DFT results

[DFT (r2SCAN)] rhombohedral LiBiTiSnO6 (No. 146), +2.25% uniaxial strain along [11-20]: c = 27.73 Å, ρ = 6.534 g/cm3, mean distance to the closest neighbouring atom = 1.986 Å, shortest Li nearest-neighbour distance = 2.062 Å, distance from Li to its farthest first-shell neighbor = 2.845 Å, ⟨ε⊥⟩ = -0.226 %
[PBE+D3(BJ)] cubic platinum diselenide (No. 205): transverse acoustic velocity vT in polycrystalline form = 1.901 km s⁻¹, θD from elastic constants = 237.1 K
[PET-MAD-S 1.6 (machine-learned potential)] 2H-indium arsenide (remark: without LO-TO splitting): highest phonon wavenumber at q = 0 (without LO–TO splitting) = 210 cm^-1 [expt.: InAs (P63mc): highest zone-centre phonon = 217.2 cm⁻¹ (nanostructure, 78 K, Raman scattering)]
[DFT-PBEsol] tetragonal Mn2AuAl (No. 123), on the lattice of Mn2AuZn: computed band gap = 0.00 eV
[DFT-PBEsol] tetragonal Pb2HfNbO6 (No. 123): ρ = 9.554 g/cm3, mean distance to the closest neighbouring atom = 2.196 Å, a = 4.078 Å, c = 8.169 Å, average distance from the Pb site to its 12 nearest neighbors = 2.886 Å
[PBE+U] Cs2Ni2Si2O7 (P-31m): total magnetic moment per atom = 0.00 μB/atom
[HSE06@PBE] hexagonal NaNbS2 (No. 194): computed band gap = 1.02 eV
[DFT-PBE] orthorhombic Ca2CuFe2P4 (No. 72): a = 9.495 Å, cell parameter along the b axis = 11.30 Å, c = 5.425 Å
[PET-OMat-S (machine-learned potential)] trigonal CdFe2SiO6 (No. 164): mean atomic volume = 11.4 Å³/atom
[DFT (LDA)] trigonal TiMoN2 (No. 164), +0.5% biaxial strain in the (0001) plane (remark: doubtful): density of states within about 0.2 eV of the Fermi energy = 0.273 states/eV per atom
[DFT-PBEsol] cubic SnZn3Hf4O12 (No. 204), +2.4% uniaxial strain along [110]: ρ = 8.545 g/cm3, mean distance to the closest neighbouring atom = 2.079 Å, shortest O nearest-neighbour distance = 1.993 Å, distance from O to its farthest first-shell neighbor = 2.093 Å, ⟨ε⊥⟩ = -0.764 %
[DFT (LDA)] Ca2Mg4PBi3 (P3m1): computed band gap = 0.45 eV